First-principles data

HfRuVSi$_2$ [I-4m2]
functional: GGA-PBEsol
elastic constant C13: 180.6 GPa
elastic constant C33: 303.7 GPa
elastic constant C44: 20.23 GPa
largest spin moment on one atom: 0.505 μB
Poisson's ratio (Hill average): 0.424
longitudinal speed of sound in a polycrystal: 4.959 km/s

VPdS$_2$ [P-6m2]
functional: PET-OMat-S (machine-learned potential)
remark: without LO-TO splitting
highest zone-center phonon frequency: 500 cm⁻¹

Ba$_2$AlTaO$_6$ [Fm-3m]
functional: G0W0+BSE
binding energy of the lowest direct exciton: 0.763 eV
refractive index at 589 nm with excitons: 2.185

Mg2Zn2S3Se [Pm], +1.6% uniaxial strain along [010]
functional: r²SCAN
static dielectric constant: 7.7

β-InSe, -0.5% strain applied along the [11-20] axis
functional: TASK
calculated smallest direct gap: 1.567 eV
experimental value: unstrained InSe (P63/mmc): band gap = 1.28 eV

FeGaO$_3$ [P6$_3$/mmc]
functional: HSE
remark: not the ground state; without LO-TO splitting
highest zone-center phonon frequency: 681 cm⁻¹

Nb$_4$Mo [I4/m], -1% biaxial strain parallel to (001)
functional: PET-OMAD-S (machine-learned potential)
remark: without LO-TO splitting
highest zone-center phonon frequency: 216 cm⁻¹

Ru$_7$Al [Fm-3m]
functional: PBEsol+SOC
remark: doubtful
density of states within about 0.2 eV of the Fermi level: 1.154 states/eV per atom

Ga$_2$SiTe [I-42d], -1% strain applied along the [001] axis
functional: GGA-PBEsol
remark: without LO-TO splitting
highest zone-center phonon frequency: 401 cm⁻¹

CO$_2$ [Pnma]
functional: r²SCAN+D3(BJ)
remark: doubtful
lattice constant a: 9.050 Å
lattice constant b: 5.090 Å

Lu$_2$RuNi$_3$ [R-3m]
functional: PET-OMat-S (machine-learned potential)
formation energy: -0.46 eV per atom

YKSe$_2$ [P-3m1]
functional: r²SCAN
calculated smallest direct gap: 2.968 eV